## IrCo4Ag (P3m1)
MACE-MPA-0 (machine-learned potential) results
bulk modulus: 195 GPa

## ordered In<sub>1.5</sub>Ga<sub>0.5</sub>Ge<sub>2</sub>O<sub>7</sub> (R-3m, rhombohedral)
PBEsol results
volume: 10.3 Å³ per atom

## Zr3Au2 (I4/mmm)
PET-MAD-S 1.6 (machine-learned potential) results
remark: without LO-TO splitting
top optical phonon: 185 cm⁻¹

## beta-tetrathiafulvalene (C<sub>6</sub>H<sub>4</sub>S<sub>4</sub>), at 0.5 GPa
HSE12 results
calculated band gap: 2.89 eV

## WS<sub>2</sub> (tungsten(IV) sulfide) (P-6m2, hexagonal), (0001) in-plane biaxial strain of +1.5%
r2SCAN+D3(BJ) results
volume: 19.0 Å³ per atom
expt.: unstrained WS2 (R3m): volume = 17.74 Å³/atom (diffraction)

## Ni2SSe2 (R-3m)
HSE06 results
calculated band gap: 0.00 eV

## LuF3 (Pm-3m), +1.2% uniaxial strain along [001]
PBEsol results
remark: without LO-TO splitting
top optical phonon: 434 cm⁻¹
expt.: unstrained LuF3 (Pnma): highest zone-centre phonon = 528 cm⁻¹ (295 K, polarized Raman)

## Sc<sub>3</sub>TaCo<sub>4</sub> (P4/mmm, tetragonal), (001) in-plane biaxial strain of -2%
PBEsol results
density of states within about 0.2 eV of the Fermi level: 0.763 states/eV per atom
energy relative to the unstrained cell: 8.082 meV/atom
mean in-plane stress, positive in tension: -3.878 GPa

## Sr<sub>2</sub>NbN<sub>3</sub> (C2/c, monoclinic), (001) in-plane biaxial strain of +1%
r2SCAN results
remark: doubtful
mean electron mass: 1.12 electron masses

## CdSnSeTe (P6<sub>3</sub>mc, hexagonal)
rev-vdW-DF2 results
volume: 33.5 Å³ per atom

## BaCuZn<sub>3</sub> (Pm-3m, cubic), at the lattice parameters of BaPtZn<sub>3</sub>
PBEsol results
calculated band gap: 0.00 eV

## boron subarsenide (B<sub>6</sub>As), +1.5% shear deformation between [0001] and [11-20]
MS2 results
calculated band gap: 2.77 eV
expt.: unstrained B6As (R-3m): band gap = 3.2 eV

## tetragonal barium tungsten oxide, (100) in-plane biaxial strain of -1%
HSE06 results
calculated smallest direct gap: 6.351 eV
energy relative to the unstrained cell: 1.050 meV/atom
mean in-plane stress, positive in tension: -0.797 GPa

## Ni<sub>8</sub>AgAl<sub>3</sub> (P-6m2, hexagonal)
PBEsol results
density: 7.819 g/cm³
mean distance to the nearest neighbour: 2.370 Å
lattice constant a: 4.058 Å
lattice constant c: 9.803 Å
mean distance from the Al site to its 11 nearest neighbours: 2.520 Å

## Mg2NiAl (P63/mmc), +1.5% uniaxial strain along [1-100], other dimensions held
LDA results
calculated band gap: 0.00 eV

## Hf<sub>2</sub>TiPd<sub>4</sub>P<sub>4</sub> (Pm, monoclinic), uniaxially strained by -2.25% along [001]
r2SCAN results
lattice constant a: 6.406 Å
lattice constant b: 3.779 Å
lattice constant c: 7.257 Å
density: 9.022 g/cm³
mean distance to the nearest neighbour: 2.425 Å
shortest distance from Ti to its first shell of neighbours: 2.435 Å

## CdSnAsP (C2, monoclinic)
SG4 results
density of states within about 0.4 eV of the Fermi level: 0.099 states/eV per atom

## MnCu2Ga (Fm-3m), started as I4/mmm
rSCAN results
net moment: 0.98 μB per atom

## InB<sub>3</sub>P<sub>3</sub>As (Cm, monoclinic)
r2SCAN results
lattice constant a: 13.00 Å
lattice constant b: 3.441 Å
lattice constant c: 6.137 Å
density: 4.244 g/cm³
mean distance to the nearest neighbour: 2.070 Å
β of the conventional cell: 116.0 °

## Ga<sub>2</sub>Te<sub>2</sub>S<sub>3</sub> (C2/m, monoclinic)
r2SCAN+D3(BJ) results
remark: doubtful
hole mass (harmonic mean over directions): 0.229 m_e

## FeAl (iron monoaluminide) (R-3m, rhombohedral)
r2SCAN results
remark: not the ground state
density of states within about 0.2 eV of the Fermi level: 0.453 states/eV per atom
mean Fermi velocity: 5.706 10⁵ m/s
spin polarisation near the Fermi level: -27.72 %
largest spin moment on one atom: 2.562 μB
energy relative to the Pnma structure: 71.04 meV/atom
expt.: FeAl (Pm-3m): ordered moment = 0 μB (for Fe)

## CsMnO<sub>2</sub> (Fd-3m, cubic)
r2SCAN results
density: 4.641 g/cm³
mean distance to the nearest neighbour: 2.280 Å
lattice constant a: 8.569 Å
mean distance from the Mn site to its 4 nearest neighbours: 1.855 Å

## fluorite-type strontium dichloride (Fm-3m, cubic)
rev-vdW-DF2 results
calculated band gap: 5.11 eV
expt.: band gap = 7.5 eV

## C<sub>4</sub>H<sub>16</sub>Cl<sub>6</sub>N<sub>2</sub>Pt (Immm, orthorhombic), at 4 GPa
rVV10 results
mean electron mass: 0.96 electron masses

## inverse perovskite Sc<sub>3</sub>InN, (111) in-plane biaxial strain of -1.2%
PET-OMAD-S (machine-learned potential) results
energy relative to the unstrained cell: 3.830 meV/atom
mean in-plane stress, positive in tension: -3.050 GPa

## MnAlO<sub>3</sub> (R-3, rhombohedral)
SevenNet-0 (machine-learned potential) results
remark: not the ground state
lowest optical phonon at the zone centre (negative if imaginary): -156.2 cm⁻¹

## SrZnC<sub>2</sub>O<sub>6</sub> (R-3, rhombohedral)
HSE06 results
calculated smallest direct gap: 6.754 eV
hole mass (harmonic mean over directions): 2.784 m_e

## YTa<sub>7</sub>O<sub>19</sub> (yttrium heptatantalate) (P-6c2, hexagonal), (0001) in-plane biaxial strain of +0.5%
CAM-B3LYP results
calculated smallest direct gap: 7.920 eV

## VSiSe (P4/nmm)
r2SCAN+rVV10 results
energy of formation: -0.54 eV per atom

## MgInAsSe (R3m, rhombohedral)
LDA results
hole mass (harmonic mean over directions): 0.111 m_e

## Hf<sub>3</sub>Zr<sub>2</sub>TaN<sub>6</sub> (P3m1, trigonal)
PET-OMAD-S (machine-learned potential) results
shear modulus (Hill average): 147.0 GPa
Young's modulus (Hill average): 369.0 GPa
elastic constant C11: 457.9 GPa
elastic constant C12: 153.8 GPa
elastic constant C13: 144.5 GPa
elastic constant C33: 462.4 GPa

## MgTiO3 (R-3c)
SevenNet-l3i5 (machine-learned potential) results
elastic constant C44: 89.35 GPa
highest zone-centre vibration of the computed cell: 770.5 cm⁻¹
Poisson's ratio (Hill average): 0.298
longitudinal speed of sound in a polycrystal: 8.938 km/s
transverse speed of sound in a polycrystal: 4.798 km/s
elastic Debye temperature: 728.5 K
expt.: MgTiO3 (R-3): Debye temperature = 687 K (from elastic constants, from the density and sound velocities measured by Liebermann); MgTiO3 (ilmenite structure, R-3): longitudinal speed of sound = 8.38 km/s (polycrystal), transverse speed of sound = 4.49 km/s (polycrystal)